Compound & Symmetry & System & Method & Remark & Result & experiment \\
\hline
CmO2 & Fm-3m & (311) surface, 9.7 Å film & DFT (r2SCAN) & doubtful & density of states within about 0.2 eV of the Fermi level 0.549 states/eV per atom; spin polarisation near the Fermi level 100 % & - \\
TlCdBr$_{3}$ & Pnma & (010) surface, 6.1 Å thick film & N12 & - & ionization energy 6.51 eV & - \\
EuI$_{2}$ & Pbca & neutral iodine vacancy (3-fold site), 24 atoms per supercell & DFT (r2SCAN) & - & net spin moment of the cell 57 μB; largest spin moment on one atom 7.061 μB & - \\
TiIrGe & P$\bar{6}$m2 & - & v2-sregTM & - & calculated band gap 0.00 eV & TiIrGe (Pnma): band gap = 0 eV (a metal, no gap) \\